First-principles data

According to r2SCAN, neutral antisite silicon on the germanium sublattice (Si$_{Ge}$) in Si$_{2}$GeO$_{6}$ (C2, No. 5) (36-atom cell) has a calculated widest gap near the Fermi level of 5.403 eV and a calculated gap between filled and empty levels of 5.403 eV.
When undoped BP (zinc blende, F-43m) is measured, the band gap is 2.02 eV (single crystal, 298 K, indirect, photo-emf at Au contact). At the PBE level, a substitutional silicon impurity at the boron site (Si$_{B}$) in zincblende BP (1 in 27) shows a calculated widest gap near the Fermi level of 1.177 eV and a calculated gap between filled and empty levels of 0.000 eV.
According to PBEsol+D3, a substitutional sulfur impurity at the nitrogen site (S$_{N}$) (3-fold site) in Al$_{2}$InN$_{3}$ (Cmc2$_{1}$, No. 36) (1 in 18) has a calculated widest gap near the Fermi level of 2.028 eV and a calculated gap between filled and empty levels of 0.000 eV.
As measured, undoped CaF2 (Fm-3m) has a band gap of 12.0 eV (298 K). According to PBE+D4, a substitutional silver impurity at the calcium site (Ag$_{Ca}$) in CaF$_{2}$ (Fm$\bar{3}$m, No. 225) (1 in 8) has a calculated widest gap near the Fermi level of 4.550 eV and a calculated gap between filled and empty levels of 1.130 eV.
At the r2SCAN level, neutral antisite indium on the scandium sublattice (In$_{Sc}$) (site 3 of 3) in Sc$_{6}$InN$_{7}$ (C2/m, No. 12) (28-atom cell) shows a calculated widest gap near the Fermi level of 1.102 eV and a calculated gap between filled and empty levels of 1.102 eV.
Measurements on undoped W0.5Mo0.5S2 (alloy, P63/mmc) find a band gap of 1.4 eV (photoluminescence at ambient conditions). According to PBE+D3(BJ), a substitutional iodine impurity at the sulfur site (I$_{S}$) (next to 3 W) in ordered W$_{0.5}$Mo$_{0.5}$S$_{2}$ (P$\bar{6}$m2, No. 187) (1 in 16) has a calculated widest gap near the Fermi level of 0.526 eV and a calculated gap between filled and empty levels of 0.000 eV.
According to r²SCAN0, alpha-quartz BeF2 (P3121) has a calculated widest gap near the Fermi level of 11.74 eV and a calculated gap between filled and empty levels of 11.74 eV.
In the lab, undoped ZnS (8H, P63mc) shows a band gap of 3.83 eV. At the r2SCAN level, a neutral Zn vacancy (site 2 of 4) in 8H-ZnS (P63mc) (48-atom cell) (remark: doubtful: the moment doesn't fit the electron count, so bands are partly filled on this k-mesh) shows a calculated widest gap near the Fermi level of 2.278 eV and a calculated gap between filled and empty levels of 0.000 eV.
Experiment gives Cd0.5Zn0.5Se (alloy, F-43m) a band gap of 2.1 eV (experimental value quoted from Adachi's 2009 compilation). At the PBE+D3(BJ) level, ordered Cd$_{0.5}$Zn$_{0.5}$Se (P3m1, No. 156) shows a calculated widest gap near the Fermi level of 0.874 eV and a calculated gap between filled and empty levels of 0.874 eV.
According to HSE06@PBE, a neutral oxygen-site vacancy (V$_{O}$) (site 2 of 4) in ordered Cd$_{0.5}$Zn$_{0.5}$WO$_{4}$ (P2, No. 3) (24-atom cell) has a calculated widest gap near the Fermi level of 2.372 eV and a calculated gap between filled and empty levels of 2.372 eV.
According to PBEsol, a substitutional tellurium impurity at the iodine site (Te$_{I}$) in Sr$_{2}$H$_{3}$I (P$\bar{3}$m1, No. 164) (1 in 4) has a calculated widest gap near the Fermi level of 1.994 eV and a calculated gap between filled and empty levels of 0.000 eV.
As measured, undoped CaCd2P2 (P-3m1) has a band gap of 1.58 eV (powder, photoluminescence). According to HSE06, a substitutional arsenic impurity at the phosphorus site (As$_{P}$) in CaCd$_{2}$P$_{2}$ (P$\bar{3}$m1, No. 164) (1 in 12) has a calculated widest gap near the Fermi level of 1.722 eV and a calculated gap between filled and empty levels of 1.722 eV.
In the lab, undoped SrZn2P2 (P-3m1) shows a band gap of 1.7 eV (powder, diffuse reflectance). According to PBEsol, a substitutional arsenic impurity at the phosphorus site (As$_{P}$) in SrZn$_{2}$P$_{2}$ (P$\bar{3}$m1, No. 164) (1 in 12) has a calculated widest gap near the Fermi level of 0.696 eV and a calculated gap between filled and empty levels of 0.696 eV.
According to r2SCAN, Ga6Al2P7As (P3m1) has a calculated widest gap near the Fermi level of 1.607 eV and a calculated gap between filled and empty levels of 1.607 eV.
At the r2SCAN level, a substitutional chlorine impurity at the sulfur site (Cl$_{S}$) (site 2 of 3) in ordered SnS$_{1.5}$Se$_{0.5}$ (Imm2, No. 44) (1 in 12) shows a calculated widest gap near the Fermi level of 0.875 eV and a calculated gap between filled and empty levels of 0.000 eV.
At the HSE06@PBE level, a neutral oxygen-site vacancy (V$_{O}$) (site 2 of 3) in ZnSe$_{2}$O$_{5}$ (Pbcn, No. 60) (32-atom cell) shows a calculated widest gap near the Fermi level of 2.827 eV and a calculated gap between filled and empty levels of 2.827 eV.